Simulation summary

## HgZnTe<sub>2</sub> (space group No. 156)
GGA-PBE results
remark: without LO-TO splitting
highest zone-center phonon frequency: 161 cm⁻¹

## fluorite-type strontium chloride (space group No. 225)
GGA-PBEsol results
remark: without LO-TO splitting
highest zone-center phonon frequency: 180 cm⁻¹

## rutile stannic oxide, +1% biaxial strain in the (110) plane
SevenNet-0 (machine-learned potential) results
remark: without LO-TO splitting
highest zone-center phonon frequency: 681 cm⁻¹
experiment: unstrained SnO2 (rutile, P42/mnm): highest zone-centre phonon = 779.2 cm⁻¹ (powder, Raman)

## tetragonal perovskite lead titanium oxide
r²SCAN results
remark: without LO-TO splitting
highest zone-center phonon frequency: 742 cm⁻¹
experiment: highest zone-centre phonon = 794 cm⁻¹ (tetragonal, single crystal, A1(LO3) mode, Raman)

## Hf<sub>3</sub>Zr<sub>3</sub>SiN<sub>7</sub> (space group No. 107)
PET-OMAD-S (machine-learned potential) results
remark: without LO-TO splitting
highest zone-center phonon frequency: 655 cm⁻¹

## Cs2SeBr6 (space group Fm-3m), +0.5% biaxial strain in the (001) plane
GGA-PBEsol results
remark: without LO-TO splitting
highest zone-center phonon frequency: 217 cm⁻¹

## table salt, on the lattice of AgCl
r²SCAN results
remark: without LO-TO splitting
highest zone-center phonon frequency: 196 cm⁻¹
experiment: NaCl (Fm-3m): highest zone-centre phonon = 164 cm⁻¹ (film, far-infrared transmission)

## P, sheet
vdW-DF-C09 results
remark: without LO-TO splitting
highest zone-center phonon frequency: 463 cm⁻¹

## theta-tantalum mononitride, +2.4% biaxial strain in the (0001) plane
GGA-PBEsol results
remark: without LO-TO splitting
highest zone-center phonon frequency: 524 cm⁻¹

## MoP (space group P-6m2), -2.4% biaxial strain in the (0001) plane
SevenNet-l3i5 (machine-learned potential) results
remark: without LO-TO splitting
highest zone-center phonon frequency: 369 cm⁻¹
experiment: unstrained MoP (P-6m2): highest zone-centre phonon = 409 cm⁻¹ (single crystal, Raman at room temperature)

## wurtzite indium(III) arsenide, +1.5% biaxial strain in the (0001) plane
LDA results
remark: without LO-TO splitting
highest zone-center phonon frequency: 207 cm⁻¹
experiment: InAs (P63mc): highest zone-centre phonon = 217.2 cm⁻¹ (nanostructure, 78 K, Raman scattering)

## 1T-hafnium diselenide
r²SCAN+rVV10 results
remark: without LO-TO splitting
highest zone-center phonon frequency: 221 cm⁻¹